{"formula": "Li2In2SiS6", "sg": "Cc", "case": "at the r²SCAN equilibrium geometry", "lab value": "band gap 3.61 eV", "xc": "r2SCAN with independent particles and HSE06's gap, where absorption reaches 1 per μm", "computed optical gap [eV]": 3.53}
{"formula": "Tl3AsSe3", "sg": "R3m", "case": "structure from r2SCAN with the rVV10 vdW correction", "lab value": "band gap 1.3 eV", "xc": "G0W0 and the Wannier-Mott model, for the lowest exciton, which may be dark or indirect", "remark": "with the binding by the Wannier–Mott model", "computed optical gap [eV]": 1.32}
{"formula": "zircon-type ZrSiO4", "case": "at the r²SCAN equilibrium geometry", "lab value": "band gap 6.5 eV (body-centred tetragonal, approximate)", "xc": "r2SCAN with independent particles and G0W0's gap, where absorption reaches 1 per μm", "remark": "by direct transitions alone, 0.32 eV above the indirect gap", "computed optical gap [eV]": 7.62}
{"formula": "AlSb", "case": "structure from r2SCAN with the rVV10 vdW correction", "lab value": "band gap 1.6 eV (sphalerite, 298 K)", "xc": "G0W0 and the Wannier-Mott model, for the lowest exciton, which may be dark or indirect", "remark": "estimated for the indirect exciton, with the direct one at 2.51 eV, and with the binding by the Wannier–Mott model", "computed optical gap [eV]": 1.98}
{"formula": "alpha-Bi2Te3", "case": "structure from r2SCAN with the rVV10 vdW correction", "lab value": "band gap 0.13 eV (trigonal)", "xc": "G0W0 and the Wannier-Mott model, for the lowest exciton, which may be dark or indirect", "remark": "with the binding by the Wannier–Mott model", "computed optical gap [eV]": 0.88}
{"formula": "B3 BeTe", "case": "at the r²SCAN equilibrium geometry", "lab value": "band gap 2.8 eV", "xc": "r2SCAN with spin-orbit coupling, by independent particles and with the shift to HSE06's gap, where absorption reaches 1 per μm", "remark": "by direct transitions alone, 1.76 eV above the indirect gap", "computed optical gap [eV]": 4.16}
{"formula": "BN", "sg": "F-43m", "case": "on the r2SCAN structure", "lab value": "band gap 6.4 eV (cubic)", "xc": "r2SCAN with independent particles and HSE06's gap, where absorption reaches 1 per μm", "remark": "by direct transitions alone, 4.80 eV above the indirect gap", "computed optical gap [eV]": 10.59}
{"formula": "CaWO4", "sg": "I41/a", "case": "at the r²SCAN equilibrium geometry", "xc": "r2SCAN with independent particles and G0W0's gap, where absorption reaches 1 per μm", "computed optical gap [eV]": 6.73}
{"formula": "chalcopyrite ZnSiP2", "sg": "I-42d", "case": "on the r2SCAN structure", "lab value": "band gap 2.1 eV (chalcopyrite, earlier experiments on single crystals)", "xc": "r2SCAN with independent particles and HSE06's gap, where absorption reaches 1 per μm", "computed optical gap [eV]": 2.91}
{"formula": "BaMn2As2", "sg": "I4/mmm", "case": "at the r²SCAN equilibrium geometry", "lab value": "band gap 0.86 eV (single crystal, infrared transmission)", "xc": "r2SCAN with independent particles and HSE06's gap, where absorption reaches 1 per μm", "remark": "by direct transitions alone, 0.28 eV above the indirect gap", "computed optical gap [eV]": 1.33}
{"formula": "strontiofluorite (SrF2)", "case": "at the r²SCAN equilibrium geometry", "xc": "r2SCAN with independent particles and G0W0's gap, where absorption reaches 1 per μm", "remark": "by direct transitions alone, 0.11 eV above the indirect gap", "computed optical gap [eV]": 11.20}
{"formula": "wolframite-type InTaO4", "case": "at the r²SCAN equilibrium geometry", "xc": "G0W0 and the Bethe-Salpeter equation, for the lowest exciton, which may be dark or indirect", "remark": "estimated for the indirect exciton, with the direct one at 5.25 eV", "computed optical gap [eV]": 5.05}
{"formula": "cubic KCoF3", "case": "cell and ions relaxed in r2SCAN+U", "xc": "r2SCAN+U with independent particles and G0W0's gap, where absorption reaches 1 per μm", "computed optical gap [eV]": 6.93}
{"formula": "KNb3O8", "sg": "Cmcm", "case": "at the r²SCAN equilibrium geometry", "lab value": "optical gap 3.06 eV (solid-state synthesis, photocatalyst powder)", "xc": "G0W0 and the Bethe-Salpeter equation, for the lowest exciton, which may be dark or indirect", "remark": "estimated for the indirect exciton, with the direct one at 4.03 eV", "computed optical gap [eV]": 3.82}
{"formula": "BaSn2S5", "sg": "Pccn", "case": "structure from r2SCAN with the rVV10 vdW correction", "lab value": "BaSn2S5 (orthorhombic): band gap 2.35 eV (single crystal, approximate value)", "xc": "r2SCAN+rVV10 with independent particles and HSE06's gap, where absorption reaches 1 per μm", "remark": "by direct transitions alone, 0.25 eV above the indirect gap", "computed optical gap [eV]": 2.76}
{"formula": "CsYTe3O8", "sg": "R-3", "case": "at the r²SCAN equilibrium geometry", "xc": "r2SCAN with independent particles and HSE06's gap, where absorption reaches 1 per μm", "remark": "by direct transitions alone, 0.06 eV above the indirect gap", "computed optical gap [eV]": 4.73}
{"formula": "iron pyrite (FeS2)", "case": "at the r²SCAN equilibrium geometry", "xc": "r2SCAN with independent particles and HSE06's gap, where absorption reaches 1 per μm", "computed optical gap [eV]": 2.88}
{"formula": "orthorhombic GeS", "case": "structure from r2SCAN with the rVV10 vdW correction", "lab value": "band gap 1.59 eV (single crystal, room-temperature absorption)", "xc": "G0W0 and the Wannier-Mott model, for the lowest exciton, which may be dark or indirect", "remark": "with the binding by the Wannier–Mott model", "computed optical gap [eV]": 1.81}
{"formula": "Cs2CdGe3S8", "sg": "P212121", "case": "structure from r2SCAN with the rVV10 vdW correction", "lab value": "band gap 3.38 eV (orthorhombic)", "xc": "r2SCAN+rVV10 with independent particles and HSE06's gap, where absorption reaches 1 per μm", "computed optical gap [eV]": 3.55}
{"formula": "RuIn3", "sg": "P42/mnm", "case": "at the r²SCAN equilibrium geometry", "xc": "G0W0 and the Wannier-Mott model, for the lowest exciton, which may be dark or indirect", "remark": "estimated for the indirect exciton, with the direct one at 0.89 eV, and with the binding by the Wannier–Mott model", "computed optical gap [eV]": 0.48}
{"formula": "cristobalite-type BPO4", "sg": "I-4", "case": "on the r2SCAN structure", "xc": "r2SCAN with independent particles and G0W0's gap, where absorption reaches 1 per μm", "remark": "by direct transitions alone, 0.94 eV above the indirect gap", "computed optical gap [eV]": 12.19}
{"formula": "PbBiO2Cl", "sg": "Cmcm", "case": "at the r²SCAN equilibrium geometry", "lab value": "optical gap 2.45 eV (at an unstated temperature, by diffuse reflectance, on a powder)", "xc": "G0W0 and the Wannier-Mott model, for the lowest exciton, which may be dark or indirect", "remark": "with the binding by the Wannier–Mott model", "computed optical gap [eV]": 3.34}
{"formula": "antifluorite Mg2Sn", "sg": "Fm-3m", "case": "at the r²SCAN equilibrium geometry", "lab value": "band gap 0.33 eV (C1)", "xc": "r2SCAN with spin-orbit coupling, by independent particles and with the shift to HSE06's gap, where absorption reaches 1 per μm", "remark": "by direct transitions alone, 1.86 eV above the indirect gap", "computed optical gap [eV]": 1.90}
{"formula": "orthorhombic PdSe2", "sg": "Pbca", "case": "at the r²SCAN equilibrium geometry", "lab value": "band gap 0.5 eV (layered pentagonal, optical transmission and reflection)", "xc": "G0W0 and the Wannier-Mott model, for the lowest exciton, which may be dark or indirect", "remark": "estimated for the indirect exciton, with the direct one at 1.33 eV, and with the binding by the Wannier–Mott model", "computed optical gap [eV]": 0.79}